Computed values

Experiment gives Al4CO4 (Cmc21) a = 5.76, b = 8.537, c = 9.121 Å (diffraction, on the paper's own axes). PBEsol gives orthorhombic Al<sub>4</sub>CO<sub>4</sub> (space group Cmc2<sub>1</sub>, #36) a unit-cell edge length a of 5.762 Å, a b of 8.551 Å and a c of 9.122 Å.

PBE+D3(BJ) gives an As<sub>S</sub> center in trigonal MoSTe (space group P-3m1, #164) ((0001) biaxial strain ε<sub>∥</sub> = -0.8% (ordered-cell indexing), 1 of 8 sublattice sites) a unit-cell edge length a of 3.292 Å, a c of 12.90 Å, a mean dopant-site bond length (CN = 3) of 2.523 Å and a per-atom volume change ΔV/V<sub>0</sub> of -0.651 %.

In the lab, Al2S3 (R-3c) shows a density of 2.36 g/cm³ (γ). PBE predicts that rhombohedral Al<sub>2</sub>S<sub>3</sub> (space group R-3c, #167) has a unit-cell edge length a of 6.073 Å, a c of 16.45 Å, a D<sub>calc</sub> of 2.846 g/cm^3, a mean nearest-neighbour distance of 2.391 Å and a closest atom–atom distance of 2.391 Å.

PBE predicts that an As<sub>Ge</sub> center (site 2 of 2) in trigonal GeSi<sub>5</sub> (space group P3m1, #156) (1-in-6 replacement) has a unit-cell edge length a of 3.902 Å, a c of 19.09 Å, a mean dopant-site bond length (CN = 4) of 2.442 Å and a per-atom volume change ΔV/V<sub>0</sub> of -0.171 %.

r2SCAN gives a P<sub>B</sub> center in hexagonal YRu<sub>3</sub>B<sub>2</sub> (space group P6/mmm, #191) (P doping level: 16.7%) a unit-cell edge length a of 5.532 Å, a c of 3.060 Å, a mean dopant-site bond length (CN = 6) of 2.296 Å and a per-atom volume change ΔV/V<sub>0</sub> of 3.190 %.

PBE+D3(BJ) predicts that Sb substituting for S (site 1 of 2) in MoSeS (space group P-3m1) (1 in 12) has a unit-cell edge length a of 3.226 Å, a c of 24.77 Å, a mean dopant-site bond length (CN = 3) of 2.717 Å and a per-atom volume change ΔV/V<sub>0</sub> of 0.872 %.

PBEsol gives monoclinic NiAg<sub>2</sub>Cu<sub>2</sub>Al<sub>5</sub> (space group Cm, #8) a unit-cell edge length a of 12.13 Å, a b of 4.089 Å, a c of 7.168 Å, a D<sub>calc</sub> of 6.057 g/cm^3, a mean nearest-neighbour distance of 2.461 Å and a cell angle beta (conventional cell) of 124.1 degrees.

PBE gives TaNbAsP (space group Imm2) a unit-cell edge length a of 3.374 Å, a b of 3.433 Å and a c of 11.59 Å.

PBEsol predicts that monoclinic ordered Ge<sub>0.5</sub>Si<sub>0.5</sub>O<sub>2</sub> (space group C2/m, #12) has a unit-cell edge length a of 9.438 Å, a b of 3.625 Å, a c of 7.230 Å, a D<sub>calc</sub> of 4.771 g/cm^3, a mean nearest-neighbour distance of 1.802 Å and a cell angle beta (conventional cell) of 112.0 degrees.

Experiment gives BaZrS3 (Pnma) a = 7.053, b = 9.973 Å (orthorhombic distorted perovskite (GdFeO3 type), powder, Pnma setting, X-ray diffraction, on the paper's own axes). PBE predicts that GdFeO3-type BaZrS<sub>3</sub> has a unit-cell edge length a of 7.158 Å, a b of 10.04 Å, a c of 7.040 Å, a D<sub>calc</sub> of 4.264 g/cm^3, a mean nearest-neighbour distance of 2.677 Å and a closest atom–atom distance of 2.549 Å.

PBE gives a Sb<sub>Se</sub> center in rhombohedral ordered CdSe<sub>0.5</sub>Te<sub>0.5</sub> (space group R3m, #160) (1-in-7 replacement) a unit-cell edge length a of 4.551 Å, a c of 22.29 Å, a mean dopant-site bond length (CN = 4) of 2.791 Å and a per-atom volume change ΔV/V<sub>0</sub> of 1.118 %.

rev-vdW-DF2 gives a Bi<sub>W</sub> center (next to 6 Te) in hexagonal WSeTe (space group P-6m2, #187) (biaxial ε<sub>∥</sub> = -0.5% on (0001), doping level 1/8) a unit-cell edge length a of 3.398 Å, a c of 14.42 Å, a mean dopant-site bond length (CN = 6) of 3.063 Å and a per-atom volume change ΔV/V<sub>0</sub> of 5.668 %.

PBEsol predicts that MoReS2Te2 (space group Imm2) has a unit-cell edge length a of 6.938 Å, a b of 7.219 Å, a c of 10.17 Å, a D<sub>calc</sub> of 7.846 g/cm^3, a mean nearest-neighbour distance of 2.480 Å and a closest atom–atom distance of 2.334 Å.

PBEsol predicts that hexagonal ordered W<sub>0.25</sub>Mo<sub>0.75</sub>N (space group P-6m2, #187) has a unit-cell edge length a of 2.834 Å, a c of 11.33 Å, a D<sub>calc</sub> of 11.12 g/cm^3, a mean nearest-neighbour distance of 2.141 Å and a closest atom–atom distance of 2.123 Å.

PBEsol gives Pb substituting for Sn (site 2 of 3) in SnSiC2 (space group P3m1) (1 in 12) a unit-cell edge length a of 3.326 Å, a c of 16.45 Å, a mean dopant-site bond length (CN = 4) of 2.189 Å and a per-atom volume change ΔV/V<sub>0</sub> of 0.569 %.

As measured, NbC (Fm-3m) has a = 4.477 Å (rock salt) and a density of 7.6 g/cm³ (given as specific gravity). PBE predicts that rock-salt NbC (space group Fm-3m) has a unit-cell edge length a of 4.483 Å, a D<sub>calc</sub> of 7.736 g/cm^3, a mean nearest-neighbour distance of 2.241 Å and a mean Nb–neighbor distance (6 nearest neighbors) of 2.241 Å.

PBEsol predicts that cubic CdZnIn<sub>4</sub>O<sub>8</sub> (space group F-43m, #216) has a unit-cell edge length a of 9.050 Å.

r2SCAN gives trigonal Ga<sub>2</sub>AlPSb<sub>2</sub> (space group P3m1, #156) a unit-cell edge length a of 4.194 Å and a c of 10.31 Å.

r2SCAN gives a Ba<sub>Na</sub> center (11-fold site) in tetragonal Na<sub>5</sub>Cd<sub>2</sub>As<sub>3</sub> (space group I4/mmm, #139) (Ba doping level: 10%) a unit-cell edge length a of 4.876 Å, a c of 21.31 Å, a mean dopant-site bond length (CN = 11) of 3.390 Å and a per-atom volume change ΔV/V<sub>0</sub> of 7.933 %.

PBE gives a Zn<sub>Al</sub> center (6-fold site) in orthorhombic MgAl<sub>2</sub>O<sub>4</sub> (space group Imma, #74) (1-in-8 replacement) a unit-cell edge length a of 5.759 Å, a b of 5.819 Å, a c of 8.147 Å, a mean dopant-site bond length (CN = 6) of 2.076 Å and a per-atom volume change ΔV/V<sub>0</sub> of 1.922 %.

r2SCAN predicts that CsOs2O6 (space group C2) has a unit-cell edge length a of 10.15 Å, a b of 10.15 Å and a c of 10.14 Å.

PBEsol gives 2H delafossite CuGaO<sub>2</sub> a unit-cell edge length a of 2.969 Å and a c of 11.42 Å.

r2SCAN gives an Al<sub>Si</sub> center (site 1 of 2) in monoclinic ordered Si<sub>0.75</sub>Ge<sub>0.25</sub>O<sub>2</sub> (space group C2, #5) (1-in-12 replacement) a unit-cell edge length a of 7.112 Å, a b of 7.103 Å, a c of 6.928 Å, a mean dopant-site bond length (CN = 4) of 1.734 Å and a per-atom volume change ΔV/V<sub>0</sub> of 1.786 %.

PBE+D3(BJ) gives hexagonal AlBNAs (space group P-6m2, #187) a unit-cell edge length a of 3.249 Å, a c of 6.528 Å, a D<sub>calc</sub> of 3.525 g/cm^3, a mean nearest-neighbour distance of 1.876 Å and a mean As–neighbor distance (3 nearest neighbors) of 1.876 Å.